Computed values

crystal; space group; system; experimental value; functional; volume [Å³/atom]
Y2CN; R-3m; -; -; r²SCAN; 16
Hf4CN3; Cmmm, orthorhombic; -; -; r²SCAN; 12
C14 ScMn2; P6_3/mmc, hexagonal; -; -; GGA-PBEsol; 13
wurtzite-derived ZnSiN2; -; -; -; PET-OMat-S (machine-learned potential); 11
Sn3P4; P6_3/m, hexagonal; -; -; GGA-PBE; 30
TaNbCN; R3m, rhombohedral; -; -; GGA-PBEsol; 11
KCl; -; -; volume = 30.94 Å³/atom (diffraction); revPBE; 35
Mo; -; -; volume = 15.59 Å³/atom (diffraction); r²SCAN; 16
Cd5SeTe4; I-4, tetragonal; -; -; GGA-PBEsol; 33
ZrSiTe; P4/nmm, tetragonal; +0.5% biaxial strain parallel to (100); unstrained ZrSiTe (P4/nmm): volume = 21.66 Å³/atom (295 K, diffraction); r2SCAN+rVV10; 23
rock-salt VC; Fm-3m, cubic; P = 6 GPa; VC (Fm-3m) at ambient pressure: volume = 9.14 Å³/atom (diffraction); DFT-LDA; 8
Ge5SnN8; Pm, monoclinic; -; -; PET-OMat-S (machine-learned potential); 13
PdPt3Ge2Si2; Pm; -; -; MACE-MPA-0 (machine-learned potential); 16
TiVSi4; Amm2, orthorhombic; -1.2% biaxial strain parallel to (010); -; PET-OMat-S (machine-learned potential); 14
YGa2N3; P-3m1, trigonal; -; -; MACE-MPA-0 (machine-learned potential); 11
ZrGeSiO6; P2; -; -; MACE-MPA-0 (machine-learned potential); 19
Cs2PbCdCl6; P4/mmm, tetragonal; -; -; GGA-PBEsol; 32
WMoO6; Fm-3m, cubic; -; -; CHGNet 0.3.0 (machine-learned potential); 14
2H-GaCuO2; P63/mmc; at 3 GPa; GaCuO2 (R-3m) at ambient pressure: volume = 11.32 Å³/atom (diffraction); SevenNet-l3i5 (machine-learned potential); 11
In4PAs3; Pmm2; +2.4% biaxial strain in the (001) plane; -; vdW-DF-cx; 29
hexagonal-diamond Ge; P63/mmc; +3.6% biaxial strain in the (0001) plane; unstrained Ge (Fd-3m): volume = 22.64 Å³/atom (298 K, diffraction); GGA-PBEsol; 24
ScInN2; C2/m; -; -; PET-MAD-S 1.6 (machine-learned potential); 12
CoPdTe4; P2/m; -; -; PET-OMat-S (machine-learned potential); 24
cubic NbN; -; -; volume = 10.47 Å³/atom (diffraction); r²SCAN; 11
YAu2P2; I4/mmm, tetragonal; -; -; GGA-PBE; 19
Mg3ZnF8; Pmmm; -; -; SevenNet-l3i5+D3(BJ) (machine-learned potential); 11
SnSiO4; Cmmm, orthorhombic; -; -; rev-vdW-DF2; 10
In2GeSiO7; Cm; -1% biaxial strain in the (001) plane; -; MACE-MPA-0 (machine-learned potential); 13
Ga2InP2Sb; P3m1, trigonal; -; -; GGA-PBE; 26
GaSnC2; R-3m, rhombohedral; P = 7.5 GPa; -; LDA+SOC; 11
BeAu4Se6; R-3m, rhombohedral; -; -; MACE-MPA-0 (machine-learned potential); 27
Mo2Se3Te; P3m1; -; -; PET-OMat-S+D3(BJ) (machine-learned potential); 21